compound & space group & system & functional & remark & result & lab value \\
\hline
InGa2P2As & P3m1, No. 156 & - & PW91 & - & volume 23.6 A^3/atom & - \\
Zr2TaNb2N5 & Imm2, No. 44 & - & r²SCAN & - & volume 11.2 A^3/atom & - \\
β-NaS & P63/mmc, No. 194 & +3% isotropic strain within the (0001) plane & GW (G₀W₀@PBEsol) & - & calculated energy gap 2.95 eV & - \\
epsilon-FeSi & P213 & +0.8% uniaxial strain along [001] & GW (G₀W₀@PBEsol) & doubtful: the step to a band edge, which was taken from another method's bands, may not hold here & calculated minimum direct energy gap 0.174 eV & unstrained FeSi (P213): smallest direct gap 0.08 eV (single crystal, 4.2 K, infrared reflectivity and THz spectroscopy) \\
ErZrC2 & R-3m, No. 166 & - & SevenNet-0 (machine-learned potential) & - & compression modulus 184 GPa & - \\
Pb2MoWO8 & I-4, No. 82 & -2% strain applied along the [110] axis & GGA-PBE & - & strain-induced change in total energy 1.611 meV/atom; applied uniaxial stress (σ > 0 for tension) -1.652 GPa & - \\
Y2Mn2O3S3 & P-4m2, No. 115 & - & GGA-PBEsol & - & heat of formation -1.76 eV/atom & - \\
Ag3Sb & Pm-3m & - & PET-OMat-S (machine-learned potential) & without LO-TO splitting & highest Γ-point phonon frequency 128 cm⁻¹ & - \\
Mg2TeS & P4/mmm, No. 123 & - & PBE0@PBE & - & calculated minimum direct energy gap 2.650 eV & - \\
CrReO6 & P4/mbm & on the lattice of CrMoO6 & GGA-PBEsol & - & density of states within about 0.4 eV of the Fermi energy 0.284 states/eV per atom & - \\
Na2TaNbO6 & R-3, No. 148 & -2% strain applied along the [0001] axis & HSE06@PBE & - & calculated energy gap 4.10 eV & - \\
MgCdTe2 & R3m & +1.5% biaxial strain in the (0001) plane & DFT-LDA & - & m_h* (harmonic average over directions) 0.273 m0; strain-induced change in total energy 3.197 meV/atom; average in-plane stress (tensile positive) 1.082 GPa & - \\
CuLi2Sb & Fm-3m, No. 225 & fixed NaLi2Sb cell & GGA-PBEsol & - & density of states within about 0.2 eV of the Fermi energy 0.398 states/eV per atom; avg. Fermi velocity v_F 5.517 10⁵ m/s; largest local magnetic moment (spin contribution) 0.000 Bohr magnetons & - \\
InGaSeTe & R3m, No. 160 & - & DFT-LDA & doubtful: the gap is so narrow that the bands may be inverted & m_h* (harmonic average over directions) 0.074 m0 & - \\
SnSb2Te4 & - & freestanding sheet, +1.5% in-plane biaxial strain & GGA-PBE & - & average electron effective mass 0.10 m0 & - \\
GeSiS4 & P-4m2, No. 115 & - & PBE+D3(BJ) & - & volume 21.3 A^3/atom & - \\